compound  space group  system  method  remark  result  measured
ZnCdSc4Se8  C2  -  PET-MAD-S 1.6 (machine-learned potential)  -  volume 29 Å³ per atom  -
TiMgGeO5  Amm2  biaxial ε_∥ = -1.2%, (010) plane  r2SCAN+rVV10  doubtful  hole mass (harmonic mean over directions) 1.106 m_e  -
chalcopyrite GaCuSe2  -  -  PET-OMAD-S+D3(BJ) (machine-learned potential)  without LO-TO splitting  highest zone-center phonon frequency 254 cm⁻¹  highest zone-centre phonon 257 cm⁻¹ (polarised infrared reflectivity)
SnMg14Sb  Amm2  biaxial ε_∥ = -1.2%, (001) plane  PET-MAD-S 1.6 (machine-learned potential)  doubtful: it relaxed to a cell whose proportions differ from the given one's by over 8%  volume 23 Å³ per atom  -
c-BP  -  uniaxial strain ε = -2% along [110]  GGA-PBE  -  computed smallest direct gap 3.085 eV  BP (F-43m): smallest direct gap 4.25 eV (film, photo- and electroreflectance)
HgCd3STe3  P3m1  -  GGA-PBEsol  -  lattice constant a 4.484 Å; lattice constant c 14.65 Å; density 6.201 g/cm³; mean distance to the nearest neighbour 2.705 Å  -
ZnAuSc  P63/mmc  -  PET-MAD-S 1.6 (machine-learned potential)  -  shear modulus (Hill average) 36.36 GPa; Young's modulus (Hill average) 97.44 GPa; Poisson's ratio (Hill average) 0.340; longitudinal speed of sound in a polycrystal 3.963 km/s; transverse speed of sound in a polycrystal 1.951 km/s; elastic Debye temperature 249.7 K  -
Be3CdS2Se2  P3m1  -  GGA-PBE  -  computed smallest direct gap 2.254 eV  -